Simulation summary

Formula & Symmetry & Case & Theory & Remark & Result & experiment \\
\hline
Cd4Se3Te & Pmm2 & on the lattice of Hg4Se3Te & GGA-PBEsol & - & calculated band gap 0.27 eV & - \\
half-Heusler TiCoSb & - & -1.2% biaxial strain in the (111) plane & GGA-PBE & - & lowest optical phonon at the zone centre (negative if imaginary) 231.0 cm⁻¹; mean electronic relative permittivity 20.21; long-wavelength refractive index (mean over directions) 4.495 & - \\
Hf2MoWFe8 & P3m1 & - & LDA & doubtful & net moment 0.16 μB per atom & - \\
Ga2PAs & Pmc2_1 & +3.6% uniaxial strain along [010], other dimensions held & HSE06@PBE & - & calculated smallest direct gap 1.232 eV & GaP0.5As0.5 (alloy, F-43m): smallest direct gap 2.04 eV (polycrystal, 1e+17 carriers per cm³, 300 K, electroreflectance) \\
Cd2ZnS3 & P3m1 & - & Stillinger-Weber (force field) & - & volume 23.0 Å³ per atom & - \\
Sn2SSe & R-3m & - & GGA-PBEsol & - & bulk modulus 58 GPa & - \\
PtCuTe2 & P4/mmm & - & GGA-PBEsol & - & energy of formation -0.04 eV per atom & - \\
24R-SiC & - & +1.2% biaxial strain in the (0001) plane & MACE-MPA-0 (machine-learned potential) & - & energy relative to the unstrained cell 5.349 meV/atom; mean in-plane stress, positive in tension 6.646 GPa & - \\
B4NPSb2 & R3m & - & LAK & - & density of states within about 0.2 eV of the Fermi level 0.077 states/eV per atom & - \\
WMoB4 & P-3m1 & P-3m1 order with 0% unlike pairs & GGA-PBEsol & - & density 9.879 g/cm³; mean distance to the nearest neighbour 1.932 Å; lattice constant a 3.001 Å; lattice constant c 27.84 Å & - \\
β-GaS & P63/mmc & -1.5% biaxial strain in the (0001) plane & GW (G0W0@PBE) & - & calculated smallest direct gap 3.159 eV & unstrained GaS (hexagonal layered, P63/mmc): smallest direct gap 3.1 eV \\
AgZn & Pm-3m & on the lattice of CuZn & CHGNet 0.3.0 (machine-learned potential) & - & bulk modulus 310 GPa & - \\
Ca2LaCP & P4mm & -1.5% biaxial strain in the (001) plane & r²SCAN & - & strain normal to the (001) plane 1.589 % & - \\
beta-Cu2HgI4 & I-42m & -2.4% uniaxial strain along [110] & GFN1-xTB (tight binding) & - & mean electron mass 0.21 electron masses & - \\
Ga4Sn3Ge & I-42m & - & GGA-PBEsol & - & volume 21.5 Å³ per atom & - \\
Fe2Pt3Ni3 & P4mm & - & MACE-MPA-0 (machine-learned potential) & without LO-TO splitting & top optical phonon 242 cm⁻¹ & - \\
PbSi5 & P3m1 & - & GGA-PBEsol & without LO-TO splitting & top optical phonon 469 cm⁻¹ & - \\
wurtzite SnC & - & - & HSE06@PBE & - & calculated band gap 1.50 eV & - \\
WMoO6 & P4/mmm & - & MACE-MPA-0 (machine-learned potential) & - & lowest optical phonon at the zone centre (negative if imaginary) -231.8 cm⁻¹ & - \\
ZrTiO4 & I-4m2 & - & GW (G0W0@PBE) & - & calculated smallest direct gap 4.162 eV & ZrTiO4 (alloy, Pbcn): band gap 3.65 eV (diffuse reflectance at room temperature) \\
TaW & Cmmm & +2.4% biaxial strain in the (001) plane & GGA-PBEsol & - & volume 16.9 Å³ per atom & - \\
half-Heusler MgNiBi & F-43m & - & r²SCAN & without LO-TO splitting & top optical phonon 230 cm⁻¹ & - \\
Zr2TaNbN4 & P-6m2 & +0.75% biaxial strain in the (11-20) plane & GGA-PBEsol & - & volume 11.2 Å³ per atom & - \\
Ca3BN3 & P4/mmm & +2.25% uniaxial strain along [100] & GGA-PBE & - & calculated band gap 0.52 eV & - \\